10H-SZn by PET-OMat-S (machine-learned potential) → volume 20.2 Å³/atom; vs measured: volume 19.76 Å³/atom (10-layer polytype, diffraction)
I2LaN2Sb in Pmm2, 2 GPa by vdW-DF → volume 28.6 Å³/atom
calcite-type CO3Zn, (0001) in-plane biaxial strain of +0.75% by GGA-PBEsol → hole mass (harmonic mean over directions) 1.652 m_e, energy relative to the unstrained cell 0.825 meV/atom, mean in-plane stress, positive in tension 2.136 GPa
Ge2Sb2Se2Te3 in Cm, (100) in-plane biaxial strain of +1.5% by SevenNet-l3i5 (machine-learned potential) → volume 30.7 Å³/atom
Hf2O8TiZr in C222 by PW91 (remark: doubtful: it includes the strain energy of another functional's geometry) → formation energy -3.48 eV/atom
AsGaInP in P3m1 by GGA-PBEsol → volume 24.0 Å³/atom
Ge2SSe, atomically thin sheet, in-plane εxx = εyy = +1% by HSE06@PBE → electron affinity 3.10 eV
InN5Sc3Y in R3m, (0001) in-plane biaxial strain of +3.6% by SevenNet-0 (machine-learned potential) → volume 12.9 Å³/atom
NdRh3C in Pm-3m, +1.5% biaxial strain in the (001) plane, other dimensions held by revPBE (remark: doubtful) → density of states within about 0.2 eV of the Fermi level 0.186 states/eV per atom
fcc In by RPBE (remark: doubtful) → mean Fermi velocity 13.39 10⁵ m/s
BrNaO6Sr2 in Fm-3m by SCAN → mean electron effective mass 0.53 m_e
BiSSbTe2, atomically thin sheet, in-plane εxx = εyy = +4.5% by GGA-PBEsol (remark: doubtful) → electron affinity 5.10 eV
HfO8Ti3 in C2/m by r²SCAN → computed smallest direct gap 2.340 eV
MgCdB2C2 in Pmm2 by PET-OMat-S (machine-learned potential) (remark: doubtful: it relaxed to a cell whose proportions differ from the given one's by over 8%) → volume 12.2 Å³/atom
stishovite (SiO2) in P42/mnm by SevenNet-l3i5+D3(BJ) (machine-learned potential) → volume 7.9 Å³/atom; vs measured: volume 7.75 Å³/atom (diffraction)
GaSb in I-4m2, 1.5 GPa by GGA-PBEsol → density of states within about 0.2 eV of the Fermi level 0.372 states/eV per atom, mean Fermi velocity 12.47 10⁵ m/s
epsilon-FeSi in P213 by GGA-PBE → lattice constant a 4.448 Å, density 6.336 g/cm³, mean distance to the nearest neighbour 2.277 Å, shortest distance from Si to its first shell of neighbours 2.277 Å, longest distance from Si to its first shell of neighbours 2.757 Å; vs measured: a = 4.476 Å (FeSi type (B20)), density 6.2 g/cm³ (ε (cubic), 300 K)
GaN4Sc2Y in C2/m, under uniaxial strain of -1.2% in the [001] direction by r²SCAN → computed band gap 0.81 eV
Ti2NbCN2 in P3m1 by GGA-PBE → density of states within about 0.2 eV of the Fermi level 0.376 states/eV per atom
Se3W in P6/mmm by r²SCAN → density of states within about 0.4 eV of the Fermi level 0.657 states/eV per atom, shear modulus (Hill average) 32.98 GPa, Young's modulus (Hill average) 84.32 GPa, elastic constant C11 129.1 GPa, elastic constant C12 34.34 GPa, elastic constant C13 21.47 GPa
AuNa4Tl3 in P-4m2 by GGA-PBEsol (remark: doubtful: it relaxed to a cell whose proportions differ from the given one's by over 8%) → density of states within about 0.2 eV of the Fermi level 0.370 states/eV per atom
CuInNi in P63/mmc by WC (remark: doubtful: it includes the strain energy of another functional's geometry) → formation energy 0.01 eV/atom
Ba2ScSbO6 in P4/mmm by GGA-PBEsol (remark: doubtful) → hole mass (harmonic mean over directions) 1.621 m_e
MnZrO3 in R3c by HSE06 → net magnetic moment 0.00 μB/atom
PbHgSeTe in P63mc by LDA → mean electron effective mass 0.78 m_e
AlNbO6Pb2 in P4/mmm, (001) in-plane biaxial strain of +1.5% by GGA-PBE (remark: doubtful) → mean electron effective mass 0.43 m_e
SnSe2 in I-42d by PET-OMat-S (machine-learned potential) → bulk modulus 8 GPa
beta-O7Si2Y2 by MACE-MPA-0 (machine-learned potential) → volume 13.5 Å³/atom; vs measured: volume 12.92 Å³/atom (280 K, diffraction)
Hf4Se7Te in Pm, (001) in-plane biaxial strain of +2% by PBE+D3(BJ) → volume 25.6 Å³/atom
NdOBr in Cmme, +1.5% uniaxial strain along [100], other dimensions held by GGA-PBEsol (remark: doubtful: the gap is so narrow that the bands may be inverted) → mean electron effective mass 5.15 m_e
LuPd2 in I4/mmm, in the unit cell of LuAg2 by GGA-PBE → density of states within about 0.2 eV of the Fermi level 0.598 states/eV per atom, Drude plasma energy (mean over directions) 4.341 eV, Drude plasma energy (in the basal plane) 4.136 eV, Drude plasma energy (along c) 4.724 eV, resistivity times mean free path, ρλ (mean over directions) 13.57 10⁻¹⁶ Ω m², resistivity times mean free path, ρλ (in the basal plane) 15.06 10⁻¹⁶ Ω m²
AgCuNi4Sn2 in R-3m by GGA-PBE → lattice constant a 4.302 Å, lattice constant c 21.22 Å, density 9.429 g/cm³, mean distance to the nearest neighbour 2.573 Å, shortest distance from Cu to its first shell of neighbours 2.530 Å, longest distance from Cu to its first shell of neighbours 2.614 Å